| Formula | Symmetry | System | Functional | Remark | Result | expt. |
|---|---|---|---|---|---|---|
| orthorhombic Zn2NBr | Pna2_1, no. 33 | substitutional carbon impurity at the nitrogen site, 1 in 8 | DFT-r2SCAN | - | calculated widest gap near the Fermi level 1.225 eV; calculated gap between filled and empty levels 1.225 eV | undoped Zn2NBr (Pna21): band gap 3.28 eV |
| monoclinic Rb2AcLaSe4 | P2/m, no. 10 | substitutional yttrium impurity at the lanthanum site, 1 in 4 | MGGAC | - | calculated widest gap near the Fermi level 3.075 eV; calculated gap between filled and empty levels 3.075 eV | - |
| monoclinic Sb4SSe3Te2 | Cm, no. 8 | neutral tellurium vacancy (3-fold site), 30-atom cell | AK13 | doubtful: the cells may differ in a second way, such as a distortion that only some of them made, so their differences needn't come from the stated change | calculated widest gap near the Fermi level 0.478 eV; calculated gap between filled and empty levels 0.478 eV | - |
| tetragonal In2Al2PAs3 | P-4m2, no. 115 | substitutional sulfur impurity at the phosphorus site, 1 in 4 | DFT-r2SCAN | - | calculated widest gap near the Fermi level 1.159 eV; calculated gap between filled and empty levels 0.000 eV | - |
| monoclinic KMo2O2Cl7 | C2/c, no. 15 | - | DFT-HSE06 | - | calculated widest gap near the Fermi level 2.701 eV; calculated gap between filled and empty levels 2.701 eV; largest spin moment on one atom 0.465 μB | - |
| monoclinic Cd3Zn3TeS3Se2 | Cm, no. 8 | neutral interstitial selenium, 36-atom cell | GW (G0W0@r²SCAN) | - | calculated widest gap near the Fermi level 1.736 eV; calculated gap between filled and empty levels 1.736 eV | - |
| monoclinic Ba2CN2I2 | C2/m, no. 12 | neutral carbon-on-iodine antisite, 28-atom cell | DD-r²SCANH | - | calculated widest gap near the Fermi level 4.935 eV; calculated gap between filled and empty levels 4.935 eV; net spin moment of the cell 3 μB | - |
| Al2SiO5 | Pnnm | As substituting for Al (5-fold site), 1 in 16 | r²SCAN+rVV10 | - | calculated widest gap near the Fermi level 3.321 eV; calculated gap between filled and empty levels 3.321 eV | undoped Al2SiO5 (andalusite, Pnnm): band gap 9.2 eV (300 K, normal-incidence specular reflectance) |
| hexagonal AgAuAl2O4 | P-6m2, no. 187 | neutral gold vacancy, 32-atom cell | DFT-r2SCAN | - | calculated widest gap near the Fermi level 1.368 eV; calculated gap between filled and empty levels 0.000 eV | - |
| In2Ga4Te3S3 | - | substitutional iodine impurity at the tellurium site (next to 3 Ga) in a sheet, 1 in 9 | DFT (LDA) | - | calculated widest gap near the Fermi level 1.166 eV; calculated gap between filled and empty levels 0.000 eV | - |
| monoclinic Zn2Ge2PAs3 | C2, no. 5 | substitutional indium impurity at the germanium site, 1 in 8 | DFT-HSE06 | - | calculated widest gap near the Fermi level 1.103 eV; calculated gap between filled and empty levels 0.000 eV | - |
| trigonal ZrPtS3Se | P3m1, no. 156 | - | TASK | - | calculated widest gap near the Fermi level 0.914 eV; calculated gap between filled and empty levels 0.914 eV | - |